With PBE+D3(BJ), we obtain for hexagonal CdCl2 (space group P63mc) (at the lattice parameters of CdBr2) an ε(0) of 7.
In the lab, unstrained LiCl (Fm-3m) shows a static permittivity of 11.1. Calculations on hexagonal LiCl (space group P63mc) (applied [0001]–[11-20] shear of +4.5%) with PBE+D3 yield an ε(0) of 5.
Experimentally, unstrained TiO2 (phase not stated) has a static permittivity of 85 (ceramic, 298 K). Calculations on TiO2-II (space group Pbcn) (+1.5% biaxial strain in the (010) plane) with DFT (PBE) yield an ε(0) of 132.
Calculations on tetragonal SrTiN2 (space group P4/nmm) (at 10 gigapascals) with DFT (PBEsol) (remark: doubtful) yield an ε(0) of 28.
Calculations on rhombohedral MgCdTe2 (space group R3m) (+1.5% (0001) biaxial strain) with DFT (PBEsol) (remark: doubtful) yield an ε(0) of 10.
With DFT (PBE), we obtain for YAlP2 (space group P3m1) an ε(0) of 12.
Measurements on unstrained GeO2 (P42/mnm) find a static permittivity of 14.5 (single crystal, in the basal plane, infrared reflectance). Calculations on rutile GeO2 (space group P42/mnm) (+0.5% biaxial strain in the (001) plane) with DFT (PBEsol) yield an ε(0) of 14.
Calculations on trigonal ScIn2N3 (space group P3m1) with DFT (PBEsol) (remark: doubtful) yield an ε(0) of 14.
Calculations on hexagonal BiTeF (space group P63mc) with PBE+D3(BJ) yield an ε(0) of 32.
Calculations on rhombohedral BaSrO2 (space group R-3m) (-4.5% (0001) biaxial strain) with DFT (PBE) (remark: doubtful) yield an ε(0) of 28.
Calculations on PbSb2O6 (space group P-31m) (+2.4% biaxial strain in the (10-10) plane) with DFT (PBEsol) yield an ε(0) of 21.
When Ti0.5Si0.5O2 (alloy) is measured, the static permittivity is 23 (sol-gel film calcined at 600 C, 0.5 kHz to 13 MHz, approximate). With DFT (PBEsol), we obtain for cubic TiSiO4 (space group F-43m) (at 1.5 gigapascals) an ε(0) of 5.
Experimentally, MgSiN2 (Pna21) has a static permittivity of 9.5 (powder). With DFT (PBEsol), we obtain for chalcopyrite MgSiN2 (space group I-42d) an ε(0) of 9.
Measurements on MgO (Fm-3m) find a static permittivity of 9.65. Calculations on MgO with DFT (PBE) yield an ε(0) of 11.
With DFT (PBEsol), we obtain for MgZnO2 (space group P3m1) (-1.5% uniaxial strain along [0001]) an ε(0) of 8.
With DFT (PBEsol), we obtain for monoclinic Sn2GeSiO8 (space group P2/m) (-3% biaxial strain in (001), no Poisson relaxation) an ε(0) of 12.